[SevenNet-0 (machine-learned potential)] Y2NO (R-3m): formation energy = -2.34 eV per atom
[HSE06] platinum telluride (PtTe) (P42/mmc), (101) surface plane, 6.8 Å thick film: calculated band gap = 0.00 eV [observed: bulk PtTe (R-3m): band gap 0 eV (a metal, no gap)]
[LDA] lanthanum selenide (La2Se3) (P21/m), (010) surface plane, 10.6 Å thick film: calculated smallest direct gap = 1.251 eV [observed: bulk La2Se3 (I-43d): band gap 2.3 eV]
[r2SCAN] C49 Ge2Hf(100) slab, 5.7 Å thick film: mean distance to the nearest neighbour = 2.643 Å, shortest distance between two atoms = 2.434 Å
[HSE06] Zr3Ni2Si4 (C2/m), neutral Si vacancy (3-fold site), 27-atom cell: density of states within about 0.4 eV of the Fermi level = 0.361 states/eV per atom
[HSE06] PdNiIn2Bi intermetallic (P3m1), (11-20) surface plane, 8.9 Å thick film: density of states within about 0.2 eV of the Fermi level = 0.319 states/eV per atom
[PBEsol] yttrium scandium oxide (Y3ScO6) (R-3): formation energy = -3.70 eV per atom
[HSEsol] MoS2Se2W (C2/m), freestanding sheet, thickness of 3 layers (remark: doubtful): electron affinity = 3.54 eV
[rVV10] γ-Cl2Pd: hole mass (harmonic mean over directions) = 1.677 m_e
[HSE06] rhombohedral Ba2BiO6Ta, substitutional C on the O site, 1 in every 18 substituted: lattice constant a = 6.059 Å, lattice constant c = 15.04 Å, mean distance from the doped site to its nearest neighbour = 2.310 Å, change in volume per atom = 2.165 %
[HSE06] yttrium hafnium nitride (Y5HfN6) (C2/m), neutral vacant Y site (site 2 of 3), 36-atom supercell: density of states within about 0.4 eV of the Fermi level = 0.003 states/eV per atom
[HISS] SbSc5Te4(100) slab (I4/m), 9.2 Å thick film: density of states within about 0.2 eV of the Fermi level = 0.482 states/eV per atom
[r2SCAN] Nb2Fe3Co intermetallic (P63/mmc), substitutional Al on the Fe site, 1 in every 18 substituted: density of states within about 0.4 eV of the Fermi level = 0.973 states/eV per atom, spin polarisation near the Fermi level = 12.65 %, net spin moment of the cell = 50.81 μB, largest spin moment on one atom = 2.666 μB
[HISS] ScZr2Zn6 intermetallic, thin (10-10)-oriented layer, ~13 Å thick ({11-20} of the parent hexagonal lattice): calculated band gap = 0.00 eV
[HSE06+D3(BJ)] Pt2Se3Te, neutral antisite Te on the Se sublattice (site 3 of 3) in a sheet, 24-atom supercell, referenced to the pure elements (remark: doubtful: it includes the strain energy of another functional's geometry): formation energy = -0.02 eV
[SCAN+rVV10] SrCa8Pd6 (R-3), (0001) surface, 12.0 Å film: work function = 2.63 eV
[PBEsol] La2CeSn3Bi6 intermetallic (C2/m): calculated band gap = 0.00 eV
[r2SCAN] Sr2Rh, (111) film, about 8 Å thick, with La for the outermost Sr: work function = 2.60 eV
[SG4] YbAu2Si2 (I4/mmm), (100) surface, 6.4 Å film: work function = 4.24 eV
[rSCAN] C15 Cr2Ta, substitutional Mo on the Cr site, 1 in every 16 substituted (remark: doubtful: it includes the strain energy of another functional's geometry): substitution energy = 0.17 eV
[r2SCAN] tantalum titanium carbide (TaTi2C3) (P-3m1), (11-20) surface plane, 9.2 Å thick film: density of states within about 0.2 eV of the Fermi level = 0.366 states/eV per atom
[LDA] calcium niobium oxide (Ca2Nb2O7) (Fd-3m), substitutional Ru on the Ca site, 1 in every 8 substituted (remark: doubtful: it includes the strain energy of another functional's geometry): substitution energy = 8.73 eV
[HSE06] AlB2-type HfB2 (P6/mmm), Ni substituting for Hf, 1 in 8: density of states within about 0.4 eV of the Fermi level = 0.143 states/eV per atom
[r2SCAN+SOC] LaIrGeN (P4/nmm): volume = 17.5 Å³ per atom
[r2SCAN] Fr2SnI4 (I4/mmm), (100) surface, 9.2 Å film: ionization potential = 4.80 eV
[r2SCAN] Nb2RhCo intermetallic (P4/mmm), neutral antisite Nb on the Co sublattice, 32-atom supercell, referenced to the pure elements (remark: doubtful): formation energy = 0.65 eV
[r2SCAN] B2 NiMn (Pm-3m), Co substituting for Ni, 1 in 16: density of states within about 0.4 eV of the Fermi level = 0.432 states/eV per atom, spin polarisation near the Fermi level = -26.91 %, net spin moment of the cell = 76.52 μB, largest spin moment on one atom = 3.842 μB
[LDA] Mg2C3 (Pnnm) (remark: doubtful: it includes the strain energy of another functional's geometry): formation energy = 0.18 eV per atom [observed: formation enthalpy 0.166 eV/atom (298 K)]
[r2SCAN] yttrium gallium tin germanide (Y2GaSnGe) (P21/m): lattice constant a = 4.239 Å, lattice constant b = 8.659 Å, lattice constant c = 6.329 Å
[r2SCAN] B2 CoTi (Pm-3m), substitutional Li on the Ti site, 1 in every 16 substituted: substitution energy = 1.23 eV
[HSE12] Cr3Si-type AlNb3: density of states within about 0.4 eV of the Fermi level = 0.929 states/eV per atom
[r2SCAN] IrCo2AgAl4 intermetallic (R-3m), (11-20) surface plane, 10.4 Å thick film: work function = 4.88 eV